{"compound": "CdSn₂Sb₂", "space_group": "I4₁/amd, tetragonal", "method": "r2SCAN+rVV10", "average volume per atom [Å³/atom]": 35}
{"compound": "LuIrO4", "space_group": "Pnnm", "method": "r²SCAN", "average volume per atom [Å³/atom]": 13}
{"compound": "SrCrSi", "space_group": "P4/nmm, tetragonal", "method": "r²SCAN", "average volume per atom [Å³/atom]": 23}
{"compound": "Ca₃N₂", "space_group": "R32, rhombohedral", "method": "r²SCAN", "average volume per atom [Å³/atom]": 18}
{"compound": "LaZnSiSb", "space_group": "Pmmn", "method": "r2SCAN+rVV10", "average volume per atom [Å³/atom]": 24}
{"compound": "Mg₄Si", "space_group": "P4/mmm, tetragonal", "method": "r²SCAN", "average volume per atom [Å³/atom]": 21}
{"compound": "Sn₅Ge₄", "space_group": "I-4m2, tetragonal", "method": "r²SCAN", "average volume per atom [Å³/atom]": 29}
{"compound": "Ti₃SiO₆", "space_group": "Pbcm, orthorhombic", "method": "r2SCAN+U", "average volume per atom [Å³/atom]": 11}
{"compound": "AgGaO₂", "space_group": "I-42d, tetragonal", "method": "r²SCAN", "average volume per atom [Å³/atom]": 14, "expt.": "AgGaO2 (Pna21): volume 13.59 Å³/atom (293 K, diffraction)"}
{"compound": "Li₁₁MgFe₁₂Se₁₂S₁₂", "space_group": "C2, monoclinic", "method": "r2SCAN+rVV10", "average volume per atom [Å³/atom]": 21}
{"compound": "La₃Nb₂Ge₂", "space_group": "I4/mmm, tetragonal", "method": "r²SCAN", "average volume per atom [Å³/atom]": 26}
{"compound": "NiInGe", "space_group": "P2₁/m, monoclinic", "method": "r²SCAN", "average volume per atom [Å³/atom]": 18}
{"compound": "Co₄Ni₄Pd", "space_group": "I4/mmm, tetragonal", "method": "r²SCAN", "average volume per atom [Å³/atom]": 11}
{"compound": "LuAl₃O₆", "space_group": "P4₂/nmc, tetragonal", "method": "r²SCAN", "average volume per atom [Å³/atom]": 9}
{"compound": "AlWO₂Cl₄", "space_group": "C2/m, monoclinic", "method": "r2SCAN+U+rVV10", "average volume per atom [Å³/atom]": 19}
{"compound": "NaLiPdSe₂", "space_group": "Cmc2₁, orthorhombic", "method": "r2SCAN+rVV10", "average volume per atom [Å³/atom]": 20}